NaAg2 [Fd-3m, No. 227]; DFT-r2SCAN; wavenumber of the lowest-lying optical phonon at the Brillouin zone centre (negative if imaginary): 59.19 1/cm
In6SbAs5 [P3m1, No. 156], ε_[0001] = -2%, uniaxial; DFT-r2SCAN; computed energy gap: 0.00 eV
InHgAsS3 [Cc, No. 9]; DFT-PBE (remark: doubtful); lattice constant b: 11.73 Å; lattice constant c: 8.230 Å; cell angle beta (conventional cell): 110.5 degrees
Co5AuSn2 [Amm2, No. 38]; DFT-PBEsol; DOS near EF (about ±0.2 eV): 1.345 states/eV per atom; spin polarisation in the vicinity of the Fermi level: -58.74 %; largest atomic spin magnetic moment: 1.376 μB
cristobalite-type boron orthophosphate, +1% strain along [100], no Poisson relaxation; DFT-r2SCAN; average nearest-neighbor distance ⟨dNN⟩: 1.475 Å
Fe2Mn [I4/mmm, No. 139], ε_[110] = -4.5%, uniaxial; MEAM (force field); mean atomic volume: 12.0 A^3/atom
Mo2VN3 [P-6, No. 174]; DFT-PBEsol; DOS near EF (about ±0.2 eV): 0.827 states/eV per atom
RuCoNiSi6 [P3m1, No. 156], [1-100]–[11-20] shear strain: +5.4%; DFT-r2SCAN; DOS near EF (about ±0.2 eV): 0.335 states/eV per atom
rock-salt strontia [Fm-3m, No. 225], at 6 gigapascals; rigid-ion Morse (force field); mean atomic volume: 15.9 A^3/atom; vs experiment: SrO (Fm-3m) at ambient pressure: volume = 17.19 Å³/atom (298 K, diffraction)
K4Cl3Br [Pmmm], -1.2% biaxial strain in the (010) plane; GW (G0W0 from PBE); computed minimum direct band gap: 7.396 eV
Ca4InBi [P4mm, No. 99]; DFT-PBE; DOS near EF (about ±0.2 eV): 0.739 states/eV per atom
Ga6AlAs6Sb [Cm, No. 8], at 2 gigapascals; DFT (LDA); mean atomic volume: 22.7 A^3/atom
β-HfMo2O8 [C2/c]; DFT-PBEsol; a-axis lattice constant: 11.48 Å; lattice constant b: 7.771 Å; lattice constant c: 7.392 Å; density: 5.924 g/cm3; average nearest-neighbor distance ⟨dNN⟩: 1.828 Å; cell angle beta (conventional cell): 122.1 degrees; vs experiment: a = 11.414, b = 7.91, c = 7.439 Å (powder X-ray diffraction, on the paper's own axes)
HfTiS2Se2, 2D sheet, uniaxially strained by +0.5% along a shortest lattice vector; DFT-PBE (remark: doubtful); CBM depth below vacuum: 5.51 eV
MgZn4S3Se2 [R3m, No. 160]; DFT-PBE; computed minimum direct band gap: 1.664 eV
Ga2InN3 [R3, No. 146], ε_[0001] = +0.8%, uniaxial; DFT-PBEsol; mean atomic volume: 12.7 A^3/atom
hcp Ru [P63/mmc]; BLYP (remark: without LO-TO splitting); highest-frequency Γ mode without LO–TO splitting: 235 1/cm
Rh6GeSi [P4/mmm, No. 123]; PET-OMat-S (machine-learned potential); wavenumber of the lowest-lying optical phonon at the Brillouin zone centre (negative if imaginary): 82.83 1/cm
GeS [R3m]; AM05; computed minimum direct band gap: 0.326 eV; vs experiment: GeS (Pnma): smallest direct gap = 1.6 eV (single crystal, room-temperature absorption)
Zn2AsI [R3m, No. 160]; DFT (LDA); computed minimum direct band gap: 0.179 eV
As8Te9 [R-3m, No. 166]; PBE+D3(BJ); DOS near EF (about ±0.4 eV): 0.207 states/eV per atom
SnBi2Te4, 2D sheet; DFT-PBEsol; CBM depth below vacuum: 4.38 eV
Zr4Al3 [P6/mmm, No. 191], (0001)-plane biaxial strain: -1.2%; DFT-PBE; DOS near EF (about ±0.2 eV): 0.537 states/eV per atom; ΔE vs. the undeformed cell: 4.570 meV/atom; mean in-plane stress σ∥ (positive = tensile): -2.862 GPa
Ge3Si5 [Amm2, No. 38], (100)-plane biaxial strain: -2%; Tersoff (force field); mean atomic volume: 20.4 A^3/atom